Calculated properties

Compound	Space group	System	Functional	Remark	Result	lab value
marcasite-type copper diselenide(010) surface	-	15.3 Å thick film	r²SCAN	-	D(E) averaged from about 0.2 eV below to about 0.2 eV above EF 0.512 states/eV per atom	-
CdZn4S4Te(11-20) surface	R3m	6.0 Å thick film	GGA-PBE	-	CBM depth below vacuum 3.8 eV	-
Mg2ZnCl6	C2/m	sheet, 1 layer	PBE+D3	-	CBM depth below vacuum 3.1 eV	-
Ag4Cu4ZnCd3	Pmm2	-	PET-OMAD-S (machine-learned potential)	doubtful: the cell and its end members may not have kept one structure	E_mix (ref. AgCuCd and AgCuZn, both Imma) 1.320 meV/atom	-
Zn2SeTe(11-20) surface	R3m	4.2 Å thick film	HSE06@PBE	-	VBM depth below vacuum 6.2 eV	-
TiCoSi	P31m	As(Si) center (next to 3 Co and 6 Ti), substitution level 1/9	LDA	-	D(E) averaged from about 0.4 eV below to about 0.4 eV above EF 0.781 states/eV per atom; total spin magnetic moment of the cell 0.002 μ_B; maximum site-projected spin moment 0.001 μ_B	-
CaF2-type nickel disilicide	-	In(Si) center, substitution level 1/16	GGA-PBE	-	unit-cell edge length a 5.497 angstrom; average nearest-neighbor distance at the 4-coordinate dopant site 2.493 angstrom; per-atom volume change ΔV/V0 2.963 %	-
ScAl4InN6	C2/m	-	PET-MAD-S 1.6 (machine-learned potential)	-	average volume per atom 10 A^3/atom	-
chalcostibite copper antimony disulphide(100) surface	-	12.0 Å thick film	r²SCAN	-	CBM depth below vacuum 4.8 eV	CuSbS2 (Pnma): electron affinity = 3.43 eV (XPS)
SiSn(010) surface	Imm2	7.4-Å-thick slab passivated with hydrogen	r²SCAN	-	VBM depth below vacuum 4.8 eV	-
HfZr2TiO8	Pm	neutral Vac(O) center (site 4 of 8), supercell size: 24 atoms	HSE	-	calculated max. energy gap near EF 2.597 eV; calculated electronic gap between occupied and empty levels 1.103 eV	-
ScPt3	-	(111) film, about 9 Å thick, with Al for the outermost Sc	GGA-PBE	-	E_vac − EF 5.1 eV	-
CoCu(11-20) surface	P-6m2	7.4 Å thick film	GGA-PBEsol	-	surface energy γ 2.4 J/m2	-
WSeTe	P63mc	neutral Te(Se) center, 24-atom supercell, elemental reference states	PET-MAD-S 1.6+D3(BJ) (machine-learned potential)	-	formation enthalpy 0.8 eV	-
TeSe7	Pm-3m	-	LDA	doubtful: it includes the strain energy of another functional's geometry	enthalpy of formation 0.1 eV/atom	-
CsCl-type YCu(110) surface	-	9.7 Å thick film	PW91	-	D(E) averaged from about 0.2 eV below to about 0.2 eV above EF 0.833 states/eV per atom	-
ditantalum carbide (Ta2C)	-	thin film exposing the (10-10) face, approx. thickness 11 Å, Mo instead of the outermost Ta	rev-vdW-DF2	-	D(E) averaged from about 0.2 eV below to about 0.2 eV above EF 0.612 states/eV per atom	-
InGaNAs	P3m1	neutral Cu(i) center, 36-atom supercell, elemental reference states	PET-MAD-S 1.6 (machine-learned potential)	-	formation enthalpy 1.6 eV	-
Cd2HgSeTe2(11-20) surface	P3m1	6.8 Å thick film	GGA-PBEsol	-	surface energy γ 0.3 J/m2	-
titanium(III) bromide (TiBr3)	-	Ru(Ti) center in a sheet, substitution level 1/8	GGA-PBEsol	-	energy of substitution 3.2 eV	-
Al2SbP	R3m	-	r²SCAN	doubtful: it includes the strain energy of another functional's geometry	enthalpy of formation -0.4 eV/atom	-
InGaAsSb	R3m	neutral As(In) center, 28-atom supercell, elemental reference states	GGA-PBE	-	formation enthalpy 1.5 eV	-
TaSn3Se8	-	2D sheet	r²SCAN	-	unit-cell edge length a 6.662 angstrom; b lattice parameter 7.635 angstrom; thickness between the outermost atoms 3.153 angstrom	-
WC-type niobium mononitride(11-20) surface	-	8.8 Å thick film	GGA-PBEsol	-	surface energy γ 3.2 J/m2	-
NaMnH4	Cmmm	-	GGA-PBEsol	-	total magnetic moment per atom 0.5 Bohr magnetons per atom	-
GaAl3O6	R3	Sn substituting for Ga, 1 in 4	HSE03	-	calculated max. energy gap near EF 4.248 eV; calculated electronic gap between occupied and empty levels 0.851 eV; total spin magnetic moment of the cell 1 μ_B; maximum site-projected spin moment 0.151 μ_B	GaAl3O6 (alloy, R-3c): band gap = 7.88 eV (film, XPS energy-loss onset)
MgCdZn2O4	Pm	-	r²SCAN	-	conduction-band effective mass 0.22 m_e	-
AgAl(11-20) surface	P-6m2	10.4 Å thick film	r²SCAN	-	E_vac − EF 4.1 eV	-
Al3AsSb2	P3m1	(11-20) surface, 10.6 Å film	LAK	-	VBM depth below vacuum 5.1 eV	-
Si5GeN8	Pm	-	GGA-PBE	-	density 3.517 g/cc; average nearest-neighbor distance ⟨dNN⟩ 1.751 angstrom; unit-cell edge length a 7.723 angstrom; b lattice parameter 2.957 angstrom; lattice constant c 7.746 angstrom; lattice angle β of the conventional cell 119.8 deg	-
Mg2CdZn3O6	Pm	-	MACE-MPA-0 (machine-learned potential)	-	incompressibility 149 GPa	-
Au2AgSn(001) surface	Cmcm	9.9 Å thick film	LDA	doubtful	D(E) averaged from about 0.2 eV below to about 0.2 eV above EF 0.339 states/eV per atom	-